Simulation summary

We ran LDA on a 2D slab of zirconium disulfide (ZrS₂) (ε_xx = +1.5%, other strain components zero, x ∥ shortest lattice vector) and found that its wavenumber of the lowest-lying optical phonon at the Brillouin zone centre (negative if imaginary) is 158.6 1/cm.
When In₂AlP₂As (#156) is calculated with PBE0@PBE, the calculated band gap is 1.72 eV.
When β-tin nitride (+2% [0001] uniaxial strain, lateral dimensions fixed) is calculated with PBEsol, the average nearest-neighbor distance is 2.041 Å, the minimum first-shell coordination distance d_min of Sn is 2.031 Å and the longest center-to-vertex distance in the Sn coordination polyhedron is 2.068 Å.
We ran MACE-MPA-0+D3(BJ) (machine-learned potential) on BaCaTi₂O₆ (#99) and found that its B_0 is 126 GPa.
We ran PBE on Ga₅PAs₂Sb₂ (#44) and found that its length of lattice vector a is 4.168 Å, its b-axis lattice constant is 20.88 Å, its lattice parameter c is 5.854 Å, its density is 5.039 g cm⁻³ and its average nearest-neighbor distance is 2.487 Å.
We ran PBE on bismuth monosulfide (BiS) (#225) and found that its density is 7.624 g cm⁻³, its average nearest-neighbor distance is 2.972 Å, its length of lattice vector a is 5.944 Å and its average nearest-neighbor distance at the 6-coordinate Bi site is 2.972 Å. As measured, BiS (phase not stated) has a density of 7.7 g/cm³.
When Cu2HgSiTe4 (Aem2) is calculated with r2SCAN, the ΔE_f is -0.13 eV/atom.
When corundum-type gallium oxide ((0001)-plane biaxial strain: +2%, cell clamped out of plane) is calculated with PBEsol, the ΔE vs. the undeformed cell is 12.34 meV atom⁻¹ and the average in-plane stress (tensile positive) is 10.18 GPa.
We ran r²SCAN+D4 on rocksalt rubidium chloride (#225) (remark: without LO-TO splitting) and found that its ω_max(Γ) is 121 1/cm. Measurements on RbCl (Fm-3m) find a highest zone-centre phonon of 118 cm⁻¹ (film, far-infrared transmission).
When W₅Ge₃ (#193) (under biaxial strain of +1% in the (101̄0) plane) is calculated with optB86b-vdW, the DOS within ~0.4 eV of E_F is 0.706 states/eV per atom.
We ran PW91 on Sc2Al (P63/mmc) (on the lattice of Sc2In) and found that its DOS within ~0.2 eV of E_F is 1.298 states/eV per atom.
When a 2D slab of In₄Se₃S (biaxially strained in plane by +1.6%) is calculated with PBE, the electron effective mass m* is 0.19 m₀.
We ran PBE on a 2D slab of MoReSe₄ and found that its electron work function is 4.32 eV.
When Sc₄AlN₅ (#139) (under an applied pressure of 5 GPa) is calculated with HSE06, the calculated band gap is 1.03 eV.
We ran PBEsol on Rb2MnTe2 (Ibam) (+3% shear strain between [001] and [100]) (remark: doubtful) and found that its electron effective mass m* is 5.01 m₀.
When hcp nickel (#194) is calculated with SevenNet-l3i5 (machine-learned potential), the cell volume per atom is 10.8 Å³ per atom. Experiment gives Ni (Fm-3m) a volume of 10.94 Å³/atom (293 K, diffraction).
We ran PBEsol on tiemannite (mercury selenide) and found that its density is 8.020 g cm⁻³, its average nearest-neighbor distance is 2.659 Å, its length of lattice vector a is 6.141 Å and its average nearest-neighbor distance at the 4-coordinate Hg site is 2.659 Å. Measurements on it find a density of 8.24 g/cm³ (tiemannite, calculated from X-ray cell) and a = 6.08 Å.
When WSSe (#187) (under biaxial strain of +2.4% in the (0001) plane) is calculated with PBE+D3(BJ), the length of lattice vector a is 3.290 Å, the lattice parameter c is 24.68 Å, the density is 8.466 g cm⁻³, the average nearest-neighbor distance is 2.477 Å, the minimum first-shell coordination distance d_min of Se is 2.535 Å and the longest center-to-vertex distance in the Se coordination polyhedron is 2.543 Å.
When Ta₃AlC₂ (#194) (under biaxial strain of +1% in the (0001) plane) is calculated with PBEsol, the length of lattice vector a is 3.108 Å, the lattice parameter c is 18.99 Å, the density is 12.41 g cm⁻³, the average nearest-neighbor distance is 2.298 Å, the minimum first-shell coordination distance d_min of Al is 2.844 Å and the longest center-to-vertex distance in the Al coordination polyhedron is 3.108 Å. In experiments on unstrained Ta3AlC2 (P63/mmc), a = 3.1, c = 19.2 Å (293 K, diffraction) and the density is 12.2 g/cm³ (theoretical density from lattice parameters).
We ran BLYP on ZrNbSi₂ (#11) (remark: doubtful: it includes the strain energy of another functional's geometry) and found that its ΔE_f is -0.45 eV/atom.
When AlB4P5 (R3m) is calculated with PET-MAD-S 1.6 (machine-learned potential), the Hill-averaged shear modulus G_H is 107.0 GPa, the E_VRH is 256.1 GPa, the elastic modulus C11 is 284.1 GPa, the elastic modulus C12 is 51.11 GPa, the elastic modulus C13 is 63.53 GPa and the elastic modulus C33 is 350.9 GPa.
When ScVCu₂ (#123) is calculated with SevenNet-l3i5 (machine-learned potential) (remark: without LO-TO splitting), the ω_max(Γ) is 212 1/cm.
We ran PBEsol on Y2HfNb (Pmm2) and found that its cell volume per atom is 24.2 Å³ per atom.
When TaRuCN (#174) is calculated with r2SCAN, the density is 11.41 g cm⁻³, the average nearest-neighbor distance is 2.044 Å, the length of lattice vector a is 5.165 Å, the lattice parameter c is 5.821 Å and the mean radius of the first coordination shell around the ruthenium site is 2.115 Å.